YTi2Si2 (I4/mmm); r2SCAN meta-GGA; highest magnetic moment on any atom 0.70 μB; saturation magnetisation μ_0M_s 0.00 T; absolute value of the spin polarization at EF 0.0 %; lowest energy among non-FM spin configurations, referenced to FM -7 meV per magnetic atom
BaMnAs2 (Cmcm); r2SCAN meta-GGA; highest magnetic moment on any atom 3.96 μB; saturation magnetisation μ_0M_s 0.00 T; absolute value of the spin polarization at EF 0.0 %; lowest energy among non-FM spin configurations, referenced to FM -342 meV per magnetic atom
Rb2VO3 (Cmcm); r²SCAN+U; highest magnetic moment on any atom 0.65 μB; saturation magnetisation μ_0M_s 0.00 T; lowest energy among non-FM spin configurations, referenced to FM -88 meV per magnetic atom
MnSeO3 (Ima2); r²SCAN+U; highest magnetic moment on any atom 4.14 μB; saturation magnetisation μ_0M_s 0.00 T; lowest energy among non-FM spin configurations, referenced to FM -4.7 meV per magnetic atom; vs measured: MnSeO3 (Pnma): ordered moment = 4.64 μB (for Mn, 2.6 K, neutron powder diffraction)
Rh2CoSb (I4/mmm); DFT (PBE); highest magnetic moment on any atom 1.69 μB; saturation magnetisation μ_0M_s 0.41 T; absolute value of the spin polarization at EF 4 %; lowest energy among non-FM spin configurations, referenced to FM 67 meV per magnetic atom; vs measured: ordered moment = 1.95 μB (single crystal, for Co, 25 K, XMCD sum rules), saturation moment per atom = 0.65 μB (tetragonal D0_22 Heusler, single crystal, 2 K, magnetometry)
Ba2TiO3 (Immm); r2SCAN meta-GGA (remark: the magnetic order is undecided); highest magnetic moment on any atom 0.19 μB; saturation magnetisation μ_0M_s 0.00 T; absolute value of the spin polarization at EF 0.0 %; lowest energy among non-FM spin configurations, referenced to FM -4 meV per magnetic atom
Th6FeGe3 (Immm); r2SCAN meta-GGA; highest magnetic moment on any atom 2.50 μB; saturation magnetisation μ_0M_s 0.00 T; absolute value of the spin polarization at EF 0.0 %; lowest energy among non-FM spin configurations, referenced to FM -20 meV per magnetic atom
spinel MgMn2O4 (I4_1/amd); r²SCAN+U+rVV10; highest magnetic moment on any atom 3.32 μB; saturation magnetisation μ_0M_s 0.00 T; lowest energy among non-FM spin configurations, referenced to FM -48 meV per magnetic atom; vs measured: MgMn2O4 (phase not stated): saturation moment per atom = 0.029 μB (4.2 K, approximate)
BaNiO2 (I-42d); r²SCAN+U; highest magnetic moment on any atom 1.62 μB; saturation magnetisation μ_0M_s 0.00 T; lowest energy among non-FM spin configurations, referenced to FM -12 meV per magnetic atom
K2NiF5 (P4/mmm); HSE06 hybrid DFT; highest magnetic moment on any atom 0.85 μB; saturation magnetisation μ_0M_s 0.00 T; lowest energy among non-FM spin configurations, referenced to FM -72 meV per magnetic atom
Mg3NiS4 (R-3m); r2SCAN meta-GGA (remark: the magnetic order is undecided); highest magnetic moment on any atom 1.48 μB; saturation magnetisation μ_0M_s 0.17 T; lowest energy among non-FM spin configurations, referenced to FM 0.0 meV per magnetic atom
BaEu2(BO3)2 (Cm); r2SCAN meta-GGA; highest magnetic moment on any atom 6.82 μB; saturation magnetisation μ_0M_s 1.07 T; absolute value of the spin polarization at EF 98 %; lowest energy among non-FM spin configurations, referenced to FM 4 meV per magnetic atom
ReFe4Ru7Ga4 (P-43m); r2SCAN meta-GGA; highest magnetic moment on any atom 3.01 μB; saturation magnetisation μ_0M_s 0.00 T; absolute value of the spin polarization at EF 0.0 %; lowest energy among non-FM spin configurations, referenced to FM -33 meV per magnetic atom
Ca2MnReO6 (R3); r2SCAN meta-GGA; highest magnetic moment on any atom 3.80 μB; saturation magnetisation μ_0M_s 0.00 T; lowest energy among non-FM spin configurations, referenced to FM -18 meV per magnetic atom; vs measured: Ca2MnReO6 (monoclinic double perovskite, P21/c): ordered moment = 4.35 μB (for Mn, 2 K, neutron powder diffraction)
YMnO3 (R3); r²SCAN+U; highest magnetic moment on any atom 3.82 μB; saturation magnetisation μ_0M_s 0.81 T; lowest energy among non-FM spin configurations, referenced to FM 54 meV per magnetic atom; vs measured: YMnO3 (P63cm): ordered moment = 3.09 μB (for Mn, at 1.5 K, by neutron diffraction, on a powder); YMnO3 (hexagonal, P63cm): saturation moment per atom = 0.04 μB (in a saturating field, average per Mn over oxygen-deficient strained film on Al2O3 with coexisting ferromagnetic and antiferromagnetic regions, SQUID magnetometry)
MnCrO3 (Cc); r²SCAN+U; highest magnetic moment on any atom 3.35 μB; saturation magnetisation μ_0M_s 0.00 T; lowest energy among non-FM spin configurations, referenced to FM -23 meV per magnetic atom
Fe3RuRh2 (P-3m1); r2SCAN meta-GGA; highest magnetic moment on any atom 3.46 μB; saturation magnetisation μ_0M_s 1.98 T; absolute value of the spin polarization at EF 30 %; lowest energy among non-FM spin configurations, referenced to FM 38 meV per magnetic atom
MgFeCr4O8 (F-43m); r²SCAN+U; highest magnetic moment on any atom 3.31 μB; saturation magnetisation μ_0M_s 0.16 T
CrV3O6 (R3); r²SCAN+U; highest magnetic moment on any atom 2.42 μB; saturation magnetisation μ_0M_s 0.00 T; lowest energy among non-FM spin configurations, referenced to FM -16 meV per magnetic atom
RbCrHfF7 (Amm2); r²SCAN+U; highest magnetic moment on any atom 3.18 μB; saturation magnetisation μ_0M_s 0.00 T; lowest energy among non-FM spin configurations, referenced to FM -1 meV per magnetic atom
Fe4SiO5(PO4)F (C2); r²SCAN+U; highest magnetic moment on any atom 3.85 μB; saturation magnetisation μ_0M_s 0.00 T; lowest energy among non-FM spin configurations, referenced to FM -47 meV per magnetic atom
KNiO2 (C2/m); r²SCAN+U (remark: the magnetic order is undecided); highest magnetic moment on any atom 0.86 μB
ZnNiCo3O8 (R3m); r²SCAN+U; highest magnetic moment on any atom 1.04 μB; saturation magnetisation μ_0M_s 0.00 T; lowest energy among non-FM spin configurations, referenced to FM -157 meV per magnetic atom
Li2FeO4 (R-3); r²SCAN+U (remark: the magnetic order is undecided); highest magnetic moment on any atom 1.43 μB; saturation magnetisation μ_0M_s 0.27 T
LiPaCu2P2 (P-3m1); r2SCAN meta-GGA; highest magnetic moment on any atom 0.97 μB; saturation magnetisation μ_0M_s 0.00 T; absolute value of the spin polarization at EF 0.0 %; lowest energy among non-FM spin configurations, referenced to FM -17 meV per magnetic atom
Li2Ti3O6 (P-1); r2SCAN meta-GGA; highest magnetic moment on any atom 0.20 μB; saturation magnetisation μ_0M_s 0.00 T; absolute value of the spin polarization at EF 0.0 %; lowest energy among non-FM spin configurations, referenced to FM -31.2 meV per magnetic atom
Bi4NiCoO8 (P4/n); r2SCAN meta-GGA; highest magnetic moment on any atom 1.46 μB; saturation magnetisation μ_0M_s 0.00 T
Fe9Ir7 (Pm-3m); DFT (PBE); highest magnetic moment on any atom 2.97 μB; saturation magnetisation μ_0M_s 0.07 T; absolute value of the spin polarization at EF 25 %; lowest energy among non-FM spin configurations, referenced to FM -96 meV per magnetic atom
CuCrF6 (P312); r²SCAN+U; highest magnetic moment on any atom 2.19 μB; saturation magnetisation μ_0M_s 0.14 T; lowest energy among non-FM spin configurations, referenced to FM -145 meV per magnetic atom
LiFeP3O9 (P1); r²SCAN+U (remark: the magnetic order is undecided); highest magnetic moment on any atom 3.45 μB; saturation magnetisation μ_0M_s 0.00 T; lowest energy among non-FM spin configurations, referenced to FM 0.0 meV per magnetic atom
Cs2MnVF6 (Pmma); r²SCAN+U; highest magnetic moment on any atom 4.23 μB; saturation magnetisation μ_0M_s 0.00 T; lowest energy among non-FM spin configurations, referenced to FM -68 meV per magnetic atom
Fe3Al (Fm-3m); r2SCAN meta-GGA; highest magnetic moment on any atom 2.64 μB; saturation magnetisation μ_0M_s 1.79 T; absolute value of the spin polarization at EF 71 %; lowest energy among non-FM spin configurations, referenced to FM 121 meV per magnetic atom; vs measured: ordered moment = 2.14 μB (ordered bcc, for Fe, Fe site with eight Fe neighbours), saturation magnetisation = 1.4 T